{"compound": "orthorhombic lithium peroxide (010)", "space_group": "No. 62", "system": "9.8 Å film", "method": "TASK", "computed bandgap energy [eV]": 3.8, "measured": "bulk LiO (P63/mmc): optical gap = 3.0 eV (powder, 295 K, UV/Vis diffuse reflectance)"}
{"compound": "orthorhombic barium copper oxide BaCu3O4", "space_group": "No. 65", "method": "HSE", "remark": "doubtful", "computed bandgap energy [eV]": 2.6}
{"compound": "monoclinic silver cadmium aluminum telluride AgCdAlTe3 (010)", "space_group": "No. 8", "system": "8.9 Å film", "method": "r²SCAN+D4", "computed bandgap energy [eV]": 1.9}
{"compound": "Te2SeO7", "space_group": "Pmn21", "system": "sheet, 2 layers", "method": "HSE06+D3(BJ)", "computed bandgap energy [eV]": 4.5}
{"compound": "rhombohedral intermetallic RuNi2Cu2", "space_group": "No. 166", "method": "vdW-DF3-opt1", "computed bandgap energy [eV]": 0.0}
{"compound": "rhombohedral tin zirconium oxide SnZrO3", "space_group": "No. 148", "system": "atomically thin sheet, 1 layer", "method": "GW (G0W0 from r²SCAN)", "computed bandgap energy [eV]": 5.6}
{"compound": "zirconium monosulfide", "system": "(100) surface slab, about 9 Å thick, with Te for the outermost S", "method": "AM05", "computed bandgap energy [eV]": 0.0}
{"compound": "Ba2PbBr3I3", "space_group": "P-62m", "method": "DD-RSH-CAM", "computed bandgap energy [eV]": 4.3}
{"compound": "trigonal lithium hexafluorozirconate (10-11)", "system": "6.3 Å film", "method": "GGA-PBEsol", "computed bandgap energy [eV]": 6.8}
{"compound": "orthorhombic hafnium chromium phosphide HfCrP", "space_group": "No. 62", "method": "HSE12", "computed bandgap energy [eV]": 0.0}
{"compound": "barium magnesium germanide BaMg2Ge2", "system": "(100) surface slab, about 9 Å thick", "method": "HSE", "computed bandgap energy [eV]": 0.0}
{"compound": "triclinic aluminum indium selenide AlIn2Se3", "space_group": "No. 1", "system": "atomically thin sheet, 1 layer", "method": "GW (G0W0 from r²SCAN)", "computed bandgap energy [eV]": 3.7}